Calculated properties

formula  space group  system  observed  functional  remark  result
Re3B  Cmcm  -  a = 2.89, b = 9.313, c = 7.258 Å (diffraction, on the paper's own axes)  revTPSS  -  length of lattice vector a 2.881 Å; unit cell dimension b 9.310 Å; c-axis lattice parameter 7.260 Å
hexagonal Mn3Ge  P63/mmc  -  -  r²SCAN0  -  E_form -0.1 eV atom⁻¹
LaCuOTe (lanthanum copper oxytelluride)  No. 129  -  -  r²SCAN+D3  -  E_form -2.1 eV atom⁻¹
zircon lutetium orthovanadate  -  structure from r2SCAN relaxation  band gap = 3.8 eV (single crystal)  an optimally tuned hybrid with spin-orbit coupling  -  computed smallest direct band-gap energy Eg,dir 5.11 eV
Ba3InS4Cl  I4/mcm  -  volume = 27.93 Å³/atom (296 K, diffraction)  HSEsol  -  cell volume per atom 27 Å^3/atom
half-Heusler TiNiSb  -  -  -  HSE06  -  spin magnetic moment of Ti 0.76 μ_B
Mn4Nb2O9  No. 165  -  -  r²SCAN  -  cohesion energy 5.86 eV atom⁻¹
TiBe12 (titanium beryllide)  No. 139  -  -  r²SCAN+D3  -  net magnetic moment μ 0.0 Bohr magnetons per atom
antifluorite magnesium silicide  -  structure from r2SCAN relaxation  band gap = 0.77 eV (antifluorite, 0 K, indirect)  G0W0 from r²SCAN  -  computed bandgap 0.8 eV
alpha-GeSe  Pnma  -  refractive index = 4.25 (at 589 nm)  PBEsol  of the electrons alone, at long wavelengths  refractive index 4.57; birefringence 0.261
Cu3SbSe3  Pnma  -  -  r²SCAN+rVV10  -  cohesion energy 3.50 eV atom⁻¹
KPb2Cl5 (potassium lead chloride)  No. 14  -  -  vdW-DF-cx  it relaxed far from the starting structure  length of lattice vector a 8.829 Å; unit cell dimension b 7.862 Å; c-axis lattice parameter 12.416 Å; beta 90.03 deg
K2B4O7 (potassium tetraborate)  No. 2  -  volume = 11.92 Å³/atom (diffraction)  r²SCAN+rVV10  -  cell volume per atom 12 Å^3/atom
body-centered cubic lithium  -  -  shear modulus = 4.2 GPa (β (bcc, A2)), Young's modulus = 11 GPa (bcc, 298 K), Poisson's ratio = 0.36 (bcc, 298 K), C11 = 13.5 GPa (cubic, single crystal, 298 K, adiabatic), C12 = 11.3 GPa (single crystal)  BEEF-vdW  -  effective isotropic shear modulus μ 5.01 GPa; polycrystalline Young's modulus E 13.6 GPa; aggregate Poisson's ratio 0.360; elastic constant C11 17.6 GPa; elastic constant C12 15.5 GPa; elastic constant C13 15.5 GPa
CaAlSiN3 (CASN)  No. 9  -  CaAlSiN3 (orthorhombic, Cmc21): band gap = 4.91 eV  rev-vdW-DF2  -  computed bandgap 3.3 eV
DyNiSb  No. 216  -  volume = 20.92 Å³/atom (diffraction)  optB86b-vdW  -  cell volume per atom 21 Å^3/atom
ScAu  Pm-3m  -  volume = 19.14 Å³/atom (diffraction)  BEEF-vdW  -  cell volume per atom 20 Å^3/atom
TiOBr  Pmmn  -  volume = 18.77 Å³/atom (diffraction)  LAK  -  cell volume per atom 19 Å^3/atom
YCu2  Imma  -  -  rev-vdW-DF2  -  E_form -0.3 eV atom⁻¹
monoclinic KClO3  P21/m  -  volume = 17.05 Å³/atom (diffraction)  revTPSS  -  cell volume per atom 19 Å^3/atom
alpha-bismuth triborate  -  -  a = 7.12, b = 4.995, c = 6.508 Å (four-circle X-ray diffraction, on the paper's own axes)  RPBE  it relaxed far from the starting structure  length of lattice vector a 6.852 Å; unit cell dimension b 5.798 Å; c-axis lattice parameter 6.821 Å; beta 103.86 deg
monoclinic Ga2S3  Cc  -  volume = 21.34 Å³/atom (294 K, diffraction)  r²SCAN+rVV10  -  cell volume per atom 21 Å^3/atom
ThOSe  P4/nmm  -  -  r²SCAN+rVV10  -  cohesion energy 7.24 eV atom⁻¹
NaBO2  R-3c  -  formation enthalpy = -977 kJ/mol, or -2.531 eV/atom (298 K)  HSEsol  -  E_form -2.4 eV atom⁻¹
hexagonal palladium silicide  -  -  a = 6.528, c = 3.437 Å (Fe2P type (C22), Si-rich limit)  PBEsol  -  length of lattice vector a 6.453 Å; c-axis lattice parameter 3.467 Å
alpha-MnMoO4  C2/m  -  volume = 14.23 Å³/atom (diffraction)  revPBE  -  cell volume per atom 15 Å^3/atom
AuTeI  No. 14  structure from r2SCAN with the rVV10 vdW correction  optical gap = 0.9 eV (approximate value, spectral reflectance)  r²SCANh  -  computed smallest direct band-gap energy Eg,dir 1.53 eV
SiI4 (silicon tetraiodide)  No. 205  -  volume = 42.98 Å³/atom (diffraction)  BEEF-vdW  -  cell volume per atom 52 Å^3/atom
BN  F-43m  -  bulk modulus = 382 GPa (zincblende, angle-dispersive XRD)  B3LYP  -  bulk elastic modulus 386 GPa
cubic SrF2  Fm-3m  on the r2SCAN structure  -  an optimally tuned hybrid with spin-orbit coupling  -  computed bandgap 12.1 eV
NbN (niobium nitride)  No. 225  -  shear modulus = 165 GPa (Voigt average of elastic constants measured by neutron scattering), Young's modulus = 400 GPa (sound velocity), Poisson's ratio = 0.26 (sound velocity), C11 = 608 GPa (295 K, neutron scattering), C12 = 134 GPa (295 K, neutron scattering)  revPBE+D3  -  effective isotropic shear modulus μ 142 GPa; polycrystalline Young's modulus E 374 GPa; aggregate Poisson's ratio 0.314; elastic constant C11 771 GPa; elastic constant C12 117 GPa; elastic constant C13 117 GPa
Fe3Al2Si4  Cmcm  -  -  AM05  -  net magnetic moment μ 0.0 Bohr magnetons per atom